First-principles data

Within HSE06, CsS in P6̄m2, hexagonal is found to have a computed min. direct gap of 3.047 eV.
Sn₈S₃SeTe₄ in R3̄m, rhombohedral was studied in r2SCANh (remark: doubtful: the run may have ended in a false, metastable or unconverged electronic or spin state), where its computed min. direct gap equals 0.270 eV.
Within HSE03, In₂Ga₄P₃As₃ in P3m1, trigonal is found to have a computed min. direct gap of 0.794 eV.
Within r2SCAN, InYTe2 in R3m is found to have a computed min. direct gap of 1.410 eV.
In the lab, Si (Cmcm) shows a smallest direct gap of 1.39 eV (powder, optical absorption edge). open-framework Si (Si24) was studied in HSE06, where its computed min. direct gap equals 1.145 eV.
In₂Ga₃BP₆ in Pmm2, orthorhombic was studied in optB88-vdW, where its computed min. direct gap equals 0.527 eV.
Within r2SCANh, tetragonal PbTiO₃ (biaxial ε_∥ = +3%, (110) plane) is found to have a computed min. direct gap of 3.854 eV.
Within sX-LDA, CdHgZn₂S₄ in Cm, monoclinic (uniaxial strain ε = +0.75% along [010]) is found to have a computed min. direct gap of 1.745 eV.
AlNH₂ in P3m1, trigonal was studied in LDA, where its computed min. direct gap equals 4.747 eV.
As measured, unstrained InGaZnO4 (R-3m) has a band gap of 3.5 eV (single crystal). InGaZnO₄ in R3m, rhombohedral (-3% biaxial strain parallel to (0001), zero out-of-plane strain) was studied in r2SCAN0, where its computed min. direct gap equals 4.263 eV.
Mg2LaCdP3 in P63/mmc was studied in WC, where its computed min. direct gap equals 1.143 eV.
Within AM05, MgTl₂SiSe₄ in I4̄2m, tetragonal is found to have a computed min. direct gap of 0.718 eV.